Computed values

With SevenNet-0 (machine-learned potential), we obtain for AuCr2GaO4 in C2/m (remark: not the ground state) a Hill-averaged shear modulus GH of 45.15 GPa and a Young's modulus (Voigt–Reuss–Hill average) of 119.5 GPa.
Calculations on monoclinic IrPtGeSi in Pm, monoclinic with MACE-MPA-0 (machine-learned potential) yield a Hill-averaged shear modulus GH of 72.95 GPa, a Young's modulus (Voigt–Reuss–Hill average) of 194.1 GPa, a VRH Poisson's ratio of 0.330, a longitudinal wave velocity of the polycrystalline aggregate of 4.700 km s⁻¹, a polycrystalline transverse sound velocity of 2.366 km s⁻¹ and a θD^el of 316.5 K.
Calculations on VWO5 in Pmn21 with SevenNet-l3i5 (machine-learned potential) yield a Hill-averaged shear modulus GH of 47.59 GPa, a Young's modulus (Voigt–Reuss–Hill average) of 127.5 GPa, a VRH Poisson's ratio of 0.340, a longitudinal wave velocity of the polycrystalline aggregate of 5.937 km s⁻¹, a polycrystalline transverse sound velocity of 2.924 km s⁻¹ and a θD^el of 411.4 K.
With PET-OMAD-S (machine-learned potential), we obtain for Cd6S3SeTe2 in P3m1 a Hill-averaged shear modulus GH of 14.87 GPa, a Young's modulus (Voigt–Reuss–Hill average) of 40.59 GPa, an elastic stiffness constant C11 of 68.98 GPa, an elastic stiffness constant C12 of 41.53 GPa, an elastic stiffness constant C13 of 36.70 GPa and an elastic stiffness constant C33 of 83.17 GPa.
Calculations on monoclinic TaNb3O8 in C2/m, monoclinic with MACE-MPA-0 (machine-learned potential) yield a Hill-averaged shear modulus GH of 71.82 GPa, a Young's modulus (Voigt–Reuss–Hill average) of 195.1 GPa, a VRH Poisson's ratio of 0.358, a longitudinal wave velocity of the polycrystalline aggregate of 6.979 km s⁻¹, a polycrystalline transverse sound velocity of 3.280 km s⁻¹ and a θD^el of 477.7 K.
Calculations on hexagonal NbV4MoC6 in P-6m2, hexagonal with PET-OMat-S (machine-learned potential) yield a Hill-averaged shear modulus GH of 153.5 GPa, a Young's modulus (Voigt–Reuss–Hill average) of 395.2 GPa, an elastic stiffness constant C11 of 517.5 GPa, an elastic stiffness constant C12 of 180.5 GPa, an elastic stiffness constant C13 of 169.0 GPa and an elastic stiffness constant C33 of 743.3 GPa.
Calculations on cubic CdTe with PET-MAD-S 1.6 (machine-learned potential) yield a Hill-averaged shear modulus GH of 9.21 GPa, a Young's modulus (Voigt–Reuss–Hill average) of 25.51 GPa, an elastic stiffness constant C11 of 43.40 GPa, an elastic stiffness constant C12 of 33.72 GPa, an elastic stiffness constant C44 of 14.15 GPa and a VRH Poisson's ratio of 0.385. Measurements on it find a shear modulus of 14.2 GPa, a Young's modulus of 37 GPa (zincblende), a C11 of 53.5 GPa (cubic), a C12 of 36.5 GPa (zinc blende), a C44 of 19.94 GPa (zincblende, 298 K) and a Poisson's ratio of 0.41 (zincblende).
Calculations on tetragonal Ge3C in P-4m2, tetragonal with GFN1-xTB (tight binding) yield a Hill-averaged shear modulus GH of 46.55 GPa, a Young's modulus (Voigt–Reuss–Hill average) of 120.1 GPa, an elastic stiffness constant C11 of 162.6 GPa, an elastic stiffness constant C12 of 57.94 GPa, an elastic stiffness constant C13 of 66.90 GPa and an elastic stiffness constant C33 of 151.9 GPa.
With SevenNet-l3i5+D3(BJ) (machine-learned potential), we obtain for YSc5In2N8 in R3m a Hill-averaged shear modulus GH of 109.3 GPa, a Young's modulus (Voigt–Reuss–Hill average) of 275.6 GPa, an elastic stiffness constant C11 of 350.3 GPa, an elastic stiffness constant C12 of 119.3 GPa, an elastic stiffness constant C13 of 111.7 GPa and an elastic stiffness constant C33 of 341.3 GPa.
With MACE-MPA-0+D3(BJ) (machine-learned potential), we obtain for rhombohedral Zn2SnGeO6 in R3, rhombohedral a Hill-averaged shear modulus GH of 86.13 GPa, a Young's modulus (Voigt–Reuss–Hill average) of 224.9 GPa, an elastic stiffness constant C11 of 337.7 GPa, an elastic stiffness constant C12 of 152.2 GPa, an elastic stiffness constant C13 of 124.3 GPa and an elastic stiffness constant C33 of 273.4 GPa.
With DFT-PBE, we obtain for cubic Li2TlPb in Fm-3m, cubic (using the Li2CdPb cell parameters) a Hill-averaged shear modulus GH of 16.81 GPa, a Young's modulus (Voigt–Reuss–Hill average) of 44.74 GPa, an elastic stiffness constant C11 of 57.80 GPa, an elastic stiffness constant C12 of 37.15 GPa, an elastic stiffness constant C44 of 23.31 GPa and a VRH Poisson's ratio of 0.331.
With DFT-PBE, we obtain for trigonal TaNbC2 in P3m1, trigonal a Hill-averaged shear modulus GH of 104.7 GPa, a Young's modulus (Voigt–Reuss–Hill average) of 274.8 GPa and a relative energy taking the P-6m2 atomic ordering with 33% unlike-species pairs as zero of -0.625 meV atom⁻¹.
Calculations on PtCoSi4 in R-3m with PET-OMat-S (machine-learned potential) yield a Hill-averaged shear modulus GH of 47.49 GPa, a Young's modulus (Voigt–Reuss–Hill average) of 129.9 GPa, an elastic stiffness constant C11 of 233.0 GPa, an elastic stiffness constant C12 of 124.8 GPa, an elastic stiffness constant C13 of 134.1 GPa and an elastic stiffness constant C33 of 217.9 GPa.
Calculations on Be2Zn2S3Se in P3m1 with PET-OMat-S (machine-learned potential) yield a Hill-averaged shear modulus GH of 38.51 GPa, a Young's modulus (Voigt–Reuss–Hill average) of 98.35 GPa, an elastic stiffness constant C11 of 122.2 GPa, an elastic stiffness constant C12 of 47.80 GPa, an elastic stiffness constant C13 of 40.57 GPa and an elastic stiffness constant C33 of 162.2 GPa.
Calculations on trigonal Cd3Hg3Se2Te4 in P3m1, trigonal with PET-MAD-S 1.6 (machine-learned potential) yield a Hill-averaged shear modulus GH of 13.07 GPa, a Young's modulus (Voigt–Reuss–Hill average) of 35.42 GPa, an elastic stiffness constant C11 of 62.52 GPa, an elastic stiffness constant C12 of 31.33 GPa, an elastic stiffness constant C13 of 27.28 GPa and an elastic stiffness constant C33 of 68.51 GPa.
Calculations on orthorhombic Si7Ge3Sn4 in Imm2, orthorhombic with PET-OMat-S (machine-learned potential) yield a Hill-averaged shear modulus GH of 36.63 GPa, a Young's modulus (Voigt–Reuss–Hill average) of 91.27 GPa, a VRH Poisson's ratio of 0.246, an empirical-model Hv of 5.531 GPa, a longitudinal wave velocity of the polycrystalline aggregate of 5.091 km s⁻¹ and a polycrystalline transverse sound velocity of 2.955 km s⁻¹.
With DFT-PBEsol, we obtain for In3As2Sb in P3m1 a Hill-averaged shear modulus GH of 23.30 GPa, a Young's modulus (Voigt–Reuss–Hill average) of 60.51 GPa, an elastic stiffness constant C11 of 85.15 GPa, an elastic stiffness constant C12 of 34.81 GPa, an elastic stiffness constant C13 of 29.35 GPa and an elastic stiffness constant C33 of 93.50 GPa.
Calculations on orthorhombic Ge in Cmcm, orthorhombic with Tersoff (force field) yield a Hill-averaged shear modulus GH of 32.22 GPa, a Young's modulus (Voigt–Reuss–Hill average) of 82.52 GPa, a VRH Poisson's ratio of 0.280, an empirical-model Hv of 4.866 GPa, a longitudinal wave velocity of the polycrystalline aggregate of 4.682 km s⁻¹ and a polycrystalline transverse sound velocity of 2.586 km s⁻¹. When Ge (Fd-3m) is measured, the shear modulus is 56.4 GPa (treated as isotropic solid), the Young's modulus is 131.6 GPa (isotropic aggregate from single-crystal elastic data), the Poisson's ratio is 0.28, the microindentation hardness is 7.644 GPa and the transverse speed of sound is 3.1 km/s (293 K). When Ge (cubic, Fd-3m) is measured, the longitudinal speed of sound is 5.295 km/s (0 K).
With PET-OMAD-S (machine-learned potential), we obtain for orthorhombic HfW2TiO8 in Cmm2, orthorhombic a Hill-averaged shear modulus GH of 96.55 GPa and a Young's modulus (Voigt–Reuss–Hill average) of 255.6 GPa.
Calculations on tetragonal YScN2 in P4/mmm, tetragonal with DFT (LDA) yield a Hill-averaged shear modulus GH of 148.9 GPa, a Young's modulus (Voigt–Reuss–Hill average) of 357.1 GPa, an elastic stiffness constant C11 of 392.7 GPa, an elastic stiffness constant C12 of 103.2 GPa, an elastic stiffness constant C13 of 96.33 GPa and an elastic stiffness constant C33 of 406.0 GPa.
With MACE-MPA-0 (machine-learned potential), we obtain for NbP in Fm-3m a Hill-averaged shear modulus GH of 77.17 GPa, a Young's modulus (Voigt–Reuss–Hill average) of 195.1 GPa, an elastic stiffness constant C11 of 374.0 GPa, an elastic stiffness constant C12 of 19.57 GPa, an elastic stiffness constant C44 of 40.81 GPa and a VRH Poisson's ratio of 0.264.
With DFT-PBEsol, we obtain for orthorhombic InS (P21/c starting geometry) a Hill-averaged shear modulus GH of 20.65 GPa, a Young's modulus (Voigt–Reuss–Hill average) of 51.36 GPa, a relative energy vs. the Pnnm polymorph of -0.04 meV atom⁻¹, a VRH Poisson's ratio of 0.244 and a longitudinal wave velocity of the polycrystalline aggregate of 3.393 km s⁻¹.
With PET-MAD-S 1.6+D3(BJ) (machine-learned potential), we obtain for trigonal SnSSe in P3m1, trigonal (using the GeSSe cell parameters) a Hill-averaged shear modulus GH of 29.34 GPa, a Young's modulus (Voigt–Reuss–Hill average) of 77.57 GPa, an elastic stiffness constant C11 of 180.1 GPa, an elastic stiffness constant C12 of 70.72 GPa, an elastic stiffness constant C13 of 33.32 GPa and an elastic stiffness constant C33 of 82.58 GPa.
Calculations on hexagonal diamond Si in P63/mmc, hexagonal with MACE-MPA-0 (machine-learned potential) yield a Hill-averaged shear modulus GH of 53.12 GPa, a Young's modulus (Voigt–Reuss–Hill average) of 132.3 GPa, an E − E(diamond structure) of -2.89 meV atom⁻¹, a VRH Poisson's ratio of 0.245, an empirical-model Hv of 8.021 GPa and a longitudinal wave velocity of the polycrystalline aggregate of 8.328 km s⁻¹. Measurements on Si (Fd-3m) find a Young's modulus of 163 GPa, a Poisson's ratio of 0.279, a Vickers hardness of 12 GPa and a longitudinal speed of sound of 9101 m/s. Measurements on Si (phase not stated) find a shear modulus of 66.5 GPa (isotropic average).